Computed values

compound & space group & theory & result & observed \\
\hline
In$_{2}$BiP & I$\bar{4}$2d, tetragonal & r²SCAN+rVV10 & density 6.29 g/cm³; energy above competing phases 37 meV/atom; cohesive energy 3.01 eV/atom; states at Fermi level 0.00 per eV per atom & - \\
CuCr$_{2}$S$_{4}$ & Fd$\bar{3}$m, cubic & DFT (r2SCAN) & volume 17 Å³ per atom & volume = 16.86 Å³/atom (diffraction) \\
CdI2-type TiTe$_{2}$ & - & DFT (r2SCAN) & root-mean-square Fermi velocity 4.70 10⁵ m/s; plasma frequency along a 3.56 eV; plasma frequency along b 3.56 eV; plasma frequency along c 2.15 eV & - \\
CoTi2O5 & Cmcm & DFT (PBEsol) & formation energy -2.5 eV per atom & - \\